Q: What does DD-RSH-CAM give for RbMgH2F in P4/mmm, tetragonal (uniaxial [110] strain of +2.25%)?
A: The calculated band gap is 5.41 eV.

Task: estimate the PET-MAD-S 1.6 (machine-learned potential) result for CsLiHgSe2 in I-4m2, tetragonal (remark: without LO-TO splitting).
Answer: highest zone-center phonon 260 cm⁻¹

Q: What does r2SCAN meta-GGA give for NiSn2 in Pnnm, orthorhombic?
A: The density is 7.837 g/cm³, the mean distance to the nearest neighbour is 2.541 Å, the lattice constant a is 5.726 Å, the lattice constant b is 6.320 Å, the lattice constant c is 3.468 Å and the mean distance from the Ni site to its 6 nearest neighbours is 2.544 Å.

Q: What does HSE06 hybrid DFT give for Mg2HfO4 in C2/m, monoclinic?
A: The calculated band gap is 5.52 eV.

Q: What does rMS-RPBEl give for InSn in P4/mmm (at 1 GPa)?
A: The volume is 26.2 Å³ per atom.

Q: What does Tersoff (force field) give for 10H-SiC in P3m1?
A: The volume is 10.4 Å³ per atom.
In experiments on SiC (P3m1), the volume is 10.34 Å³/atom (diffraction).

Q: What does PET-MAD-S 1.6 (machine-learned potential) give for Si3Ge in C2/m, monoclinic (remark: without LO-TO splitting)?
A: The highest zone-center phonon is 494 cm⁻¹.
In experiments on Si0.75Ge0.25 (diamond-type random alloy, Fd-3m), the highest zone-centre phonon is 502 cm⁻¹ (film, 300 K, Raman scattering).

Q: What does MACE-MPA-0 (machine-learned potential) give for MgHgSn2As2P2 in C2, monoclinic?
A: The transverse speed of sound in a polycrystal is 1.719 km/s and the elastic Debye temperature is 192.2 K.

Task: estimate the r2SCAN meta-GGA result for Al4NP2As in P-4m2, tetragonal.
Answer: density 3.003 g/cm³, mean distance to the nearest neighbour 2.232 Å, lattice constant a 3.734 Å, lattice constant c 10.27 Å and mean distance from the Al site to its 4 nearest neighbours 2.277 Å

Q: What does DFT (PBEsol) give for ScGaN2 in P4/nmm?
A: The formation energy is -1.11 eV per atom.

Q: What does optB88-vdW give for D022 vanadium trialuminide (remark: without LO-TO splitting)?
A: The highest zone-center phonon is 368 cm⁻¹.

Q: What does PBEsol on HSE06 bands with spin–orbit coupling give for GaAlB2P4 in Amm2, orthorhombic?
A: The electron mobility at 300 K (mean over directions) is 249.1 cm²/(V s) and the hole mobility at 300 K (mean over directions) is 596.4 cm²/(V s).